{"compound": "ordered Mg₀.₅Zn₀.₅O", "space_group": "Pmmn, orthorhombic", "system": "(100) plane strained biaxially by +1%", "experiment": "Mg0.5Zn0.5O (alloy, P63mc): band gap 4.5 eV (film)", "method": "HSE06", "computed smallest direct gap [eV]": 4.577}
{"compound": "AgLaRb₂I₆", "space_group": "P-3m1, trigonal", "system": "in the Cs₂LaAgI₆ lattice", "method": "vdW-DF3-opt1", "computed smallest direct gap [eV]": 2.297}